* orthorhombic ZnSiN2 [Pna21], +1% uniaxial strain along [100]: DFT-r2SCAN volume 10.3 Å³/atom
* B3 ZnO, +3% biaxial strain in the (111) plane: LDA (VWN) hole effective mass (harmonic mean over directions) 0.349 m₀; vs expt.: unstrained ZnO (P63mc): hole mass 0.59 m_e (overall value)
* HfZrGe2O8 [C2/m], +1.5% uniaxial strain along [010], other dimensions held: AM05 hole effective mass (harmonic mean over directions) 1.750 m₀
* Fe2O3 [R-3c], -1% uniaxial strain along [11-20]: DFT-PBE electronic DOS in a window of about ±0.2 eV centered on the Fermi energy 0.751 states/eV per atom, spin polarization P close to the Fermi level -97.50 %, maximum spin magnetic moment on a single atom 0.945 μ_B, strain energy -0.318 meV atom⁻¹, uniaxial stress σ (positive in tension) -0.645 GPa; vs expt.: unstrained Fe2O3 (hematite, R-3c): ordered moment 4.9 μB (for Fe, bulk)
* Ni3Si [Pm-3m]: DFT-PBE E_form -0.47 eV/atom; vs expt.: formation enthalpy -149 kJ/mol, or -0.386 eV/atom (298 K)
* MgSiAs2 [Pna21]: DFT-r2SCAN (remark: doubtful: it includes the strain energy of another functional's geometry) E_form -0.42 eV/atom
* CuAlMo2S8 [P2]: DFT-PBE electronic DOS in a window of about ±0.4 eV centered on the Fermi energy 0.545 states/eV per atom
* rock-salt LaN [Fm-3m]: PET-OMAD-S (machine-learned potential) volume 18.5 Å³/atom; vs expt.: volume 18.50 Å³/atom (diffraction)
* TiSnS4 [P-3m1], +2.4% biaxial strain in the (0001) plane: GW (G0W0 from PBE) calculated direct band gap 1.364 eV
* HfS2, atomically thin sheet: DFT-PBEsol mean 2D Young's modulus 80.77 N/m
* ordered Ba0.5Sr0.5HfO3 [Imm2]: MS2 (remark: doubtful) hole effective mass (harmonic mean over directions) 2.101 m₀
* ordered GeS0.25Se0.75 [Pm], +1% uniaxial strain along [010]: GW (G0W0 from PBE) (remark: doubtful: the step to a band edge, which was taken from another method's bands, may not hold here) calculated E_gap 1.04 eV; vs expt.: GeS0.25Se0.75 (alloy, Pnma): band gap 1.27 eV (nanostructure, diffuse reflectance)
* Sn2CO6 [C222]: DFT (LDA) electron effective mass 0.43 m₀
* BiTe [R-3m], +2.25% biaxial strain in the (0001) plane: DFT-PBEsol volume 32.0 Å³/atom; vs expt.: unstrained BiTe (P-3m1): volume 33.94 Å³/atom (diffraction)
* rutile TiO2 [P42/mnm]: MACE-MPA-0 (machine-learned potential) volume 10.7 Å³/atom; vs expt.: volume 10.41 Å³/atom (diffraction)
* Si-XII, +1% uniaxial strain along [0001]: DFT-r2SCAN lowest ω_opt(Γ) (< 0 if imaginary) 152.1 cm^-1
* MoReS2Se2, atomically thin sheet, +4.5% uniaxial strain in its plane, at right angles to a shortest lattice vector: PBE+SOC electronic DOS in a window of about ±0.2 eV centered on the Fermi energy 0.509 states/eV per atom
* Rb2Ti3CrO9 [C2/m]: DFT-r2SCAN maximum spin magnetic moment on a single atom 2.020 μ_B
* NbW [Cmmm]: DFT-PBEsol electronic DOS in a window of about ±0.2 eV centered on the Fermi energy 0.610 states/eV per atom, Fermi velocity averaged over the Fermi surface 7.648 10⁵ m/s
* In2Te3 [Cc], on the lattice of Ga2Te3: HSE06@PBE calculated E_gap 0.76 eV; vs expt.: unstrained In2Te3 (F-43m): band gap 1.2 eV
* TiPdSi2 [P21/m], at 9 GPa: DFT-r2SCAN electronic DOS in a window of about ±0.2 eV centered on the Fermi energy 0.281 states/eV per atom
* BaPbZr2O6 [Cmmm]: DFT-r2SCAN electron effective mass 0.61 m₀
* YAl2N3 [P21/m]: DFT-PBEsol volume 10.6 Å³/atom
* MoTe4Br [P-1], at 4 GPa: DFT-PBE electron effective mass 0.34 m₀
* FePdSi4 [R-3m]: PET-OMAD-S (machine-learned potential) volume 14.0 Å³/atom
* ordered Mg0.25Cd0.125Zn0.625Se [R3m], on the lattice of Mg2CdZn5S8: DFT-PBE hole effective mass (harmonic mean over directions) 0.465 m₀
* RuNi2Si6 [P-3m1]: DFT-PBE cell parameter a 3.883 angstrom, lattice parameter c 9.637 angstrom, D_calc 5.106 g/cm^3, mean nearest-neighbor separation 2.370 angstrom
* hexagonal La2O3 [P-3m1]: PBE+D3(BJ) direction-averaged optical dielectric constant 4.792, orientationally averaged refractive index in the long-wavelength limit 2.189, linear birefringence (e-ray index minus o-ray index) -0.018; vs expt.: electronic permittivity 4 (from refractive index squared), refractive index 2.03 (at 589 nm, only one index listed)
* CuBiH4 [R-3m]: PET-MAD-S 1.6 (machine-learned potential) volume 10.3 Å³/atom
* GeSb2Se4, atomically thin sheet: vdW-DF2 (remark: doubtful) electron work function 6.23 eV
* CoAuSn8 [C222], -2% uniaxial strain along [100]: DFT-PBE electronic DOS in a window of about ±0.2 eV centered on the Fermi energy 0.441 states/eV per atom, strain energy 2.717 meV atom⁻¹, uniaxial stress σ (positive in tension) -1.748 GPa
* wurtzite AlP, -3.6% biaxial strain in the (11-20) plane: LAK lowest ω_opt(Γ) (< 0 if imaginary) 103.7 cm^-1